[r2SCAN] La2RuN3 (lanthanum ruthenium nitride) (space group Immm, orthorhombic), (110) facet: work function = 3.33 eV
[r2SCAN] hexagonal Mg3BN3: volume = 12.4 Å³ per atom [observed: volume 12.46 Å³/atom (diffraction)]
[r²SCAN+U] Ni3(PO4)(P2O7) (space group P21/c): largest atomic moment = 1.73 μB, magnetisation = 0.00 T, lead of parallel spins over the best other order = -5 meV per magnetic atom
[G₀W₀@r²SCAN (with r²SCAN's spin-orbit coupling added)] MgInAlTe4 (space group I-4): computed least direct gap by G0W0 with spin-orbit coupling = 1.99 eV, computed excess of the least direct gap over the band gap by G0W0 with spin-orbit coupling = 0.00 eV
[r2SCAN] intermetallic La3Mn4Sn4 (space group Immm, orthorhombic): shear modulus = 45 GPa, Young's modulus = 109 GPa
[r2SCAN] LiMnO4·3H2O (space group P63mc, hexagonal): net moment = 0.00 μB per atom
[r2SCAN] intermetallic Ta2ZnGa2Al3 (space group P-4m2, tetragonal): density of Ta d states at the Fermi level = 0.699 per eV per Ta atom
[r2SCAN] Sc4Ag2O (scandium silver oxide) (space group I4/mmm, tetragonal), spin-restricted: volume = 18.8 Å³ per atom
[HSE06] defect chalcopyrite HgGa2Se4 (space group I-4): computed least direct gap = 1.86 eV, computed band gap with spin-orbit coupling = 1.71 eV [observed: smallest direct gap 1.95 eV (thiogallate, 300 K, optical), band gap 1.93 eV (a direct gap, at an unstated temperature)]
[derived from DFT (r²SCAN)] bridgmanite (MgSiO3) (space group Pnma): band gap of the r2SCAN run from which G0W0 starts = 6.88 eV
[r²SCAN+rVV10] CuCd2InSe4 (space group I-42m), (102) surface: surface energy = 0.53 J/m²
[r²SCAN+U] CuFeO(PO4) (space group Pnma): largest atomic moment = 3.94 μB, magnetisation = 0.00 T, lead of parallel spins over the best other order = -59 meV per magnetic atom